* BaFCl in P4/nmm: DFT (LDA) calculated smallest direct gap 5.072 eV
* cubic perovskite MgTiO3: DFT-PBE bulk modulus 181 GPa; vs experiment: MgTiO3 (R-3): bulk modulus = 161 GPa (single crystal, high-pressure single-crystal X-ray diffraction)
* Ta2NbMoC4 in C2/m, -0.75% (100) biaxial strain: DFT-PBEsol density of states within about 0.2 eV of the Fermi level 0.323 states/eV per atom, energy relative to the unstrained cell 2.607 meV/atom, mean in-plane stress, positive in tension -4.631 GPa
* Li6BiAs in P4/mmm: HSE03 calculated band gap 0.84 eV
* ZnSnN2 in R-3m: PET-OMat-S (machine-learned potential) (remark: doubtful: the cell is unstable against strain in DFT) elastic constant C11 318.5 GPa, elastic constant C12 106.1 GPa, elastic constant C13 65.43 GPa, elastic constant C33 296.0 GPa, elastic constant C44 -7.90 GPa
* β-GaN: DFT-PBEsol (remark: without LO-TO splitting) highest zone-center phonon frequency 534 cm-1; vs experiment: highest zone-centre phonon = 552 cm⁻¹
* zinc-blende GaAs, -2.4% (001) biaxial strain: PET-OMat-S (machine-learned potential) volume 23.2 Å³/atom; vs experiment: unstrained GaAs (F-43m): volume = 22.59 Å³/atom (diffraction)
* MgZrOs2C4 in P4mm, -1% (110) biaxial strain: DFT-PBE density of states within about 0.2 eV of the Fermi level 0.499 states/eV per atom, energy relative to the unstrained cell 2.079 meV/atom, mean in-plane stress, positive in tension -2.653 GPa
* HfZrO4 in Cmmm: vdW-DF-cx (remark: doubtful: it includes the strain energy of another functional's geometry) energy relative to the R-3m structure 17.18 meV/atom
* YGe2SbTe5 in P3m1, +0.8% uniaxial strain along [0001]: rev-vdW-DF2 volume 30.4 Å³/atom
* HfTiSe4, nanosheet, uniaxial strain of +2% parallel to the shortest primitive vector: DFT (r2SCAN) electron affinity 5.40 eV
* GeSnSSe in R3m, +1% (0001) biaxial strain: DFT (LDA) volume 22.5 Å³/atom
* Rb3NbSe4 in I-42m: revTPSS (remark: doubtful) hole mass (harmonic mean over directions) 3.153 m_e
* SnSi5C6 in Cm: DFT-PBE hole mass (harmonic mean over directions) 0.541 m_e
* Al2TeSe in P63mc: vdW-DF-C09 mean electron effective mass 0.42 m_e
* Be2Hf2AlSb in P-6m2: PET-OMAD-S (machine-learned potential) elastic constant C44 95.48 GPa, Poisson's ratio (Hill average) 0.264, longitudinal speed of sound in a polycrystal 4.660 km/s, transverse speed of sound in a polycrystal 2.638 km/s, elastic Debye temperature 345.8 K
* MnFeCo3Pt3 in Pmmm: DFT-PBE (remark: doubtful) formation energy -0.14 eV/atom
* AuIn3 in C2/m: DFT-PBEsol density of states within about 0.2 eV of the Fermi level 0.412 states/eV per atom
* GaAlAsSb in P3m1, uniaxial strain ε = +1.2% along [1-100]: PET-MAD-S 1.6 (machine-learned potential) volume 26.3 Å³/atom
* SnGeTe2 in Pm: DFT (r2SCAN) (remark: doubtful: it includes the strain energy of another functional's geometry) formation energy -0.12 eV/atom
* GaAlO3 in R32, +2% (0001) biaxial strain: MACE-MPA-0 (machine-learned potential) energy relative to the unstrained cell 11.10 meV/atom, mean in-plane stress, positive in tension 9.251 GPa
* ZrSiO4 in Cmmm: DFT-PBE volume 10.6 Å³/atom; vs experiment: ZrSiO4 (I41/amd): volume = 10.91 Å³/atom (diffraction)
* Li2TaNbO6 in R3, +2.25% (0001) biaxial strain: DFT-PBE strain normal to the (0001) plane -1.177 %
* KEuHfNbO6 in P4/nmm: SevenNet-0 (machine-learned potential) formation energy -2.91 eV/atom
* SnWO5 in Pmma: DFT-PBE density of states within about 0.4 eV of the Fermi level 0.160 states/eV per atom
* Hf2Ag in I4/mmm, +3% (001) biaxial strain: DFT-PBEsol (remark: doubtful: differences from other cells or methods may come from unequal k-meshes, smearings or other settings; without LO-TO splitting) highest zone-center phonon frequency 159 cm-1
* Cr3Au4Cu6 in P6_3/mmc: DFT-PBE net magnetic moment 0.00 μB/atom
* ZrHfInC in P-6m2: PET-OMat-S (machine-learned potential) shear modulus (Hill average) 78.64 GPa, Young's modulus (Hill average) 192.6 GPa, elastic constant C11 239.6 GPa, elastic constant C12 64.92 GPa, elastic constant C13 53.59 GPa, elastic constant C33 226.6 GPa
* LiCuZr4Sb6 in I-42m, uniaxial strain ε = -3% along [110]: DFT (r2SCAN) calculated band gap 0.00 eV
* Sr2NbTiO6 in P4/mmm, (001) in-plane biaxial strain of -1.5%, no out-of-plane cell relaxation: SevenNet-l3i5 (machine-learned potential) energy relative to the unstrained cell 7.742 meV/atom, mean in-plane stress, positive in tension -6.633 GPa
* Hf3Si3N8 in C2: DFT (r2SCAN) formation energy -1.45 eV/atom
* rock-salt LiCl in Fm-3m, -1% biaxial strain in the (001) plane: WC mean electron effective mass 0.46 m_e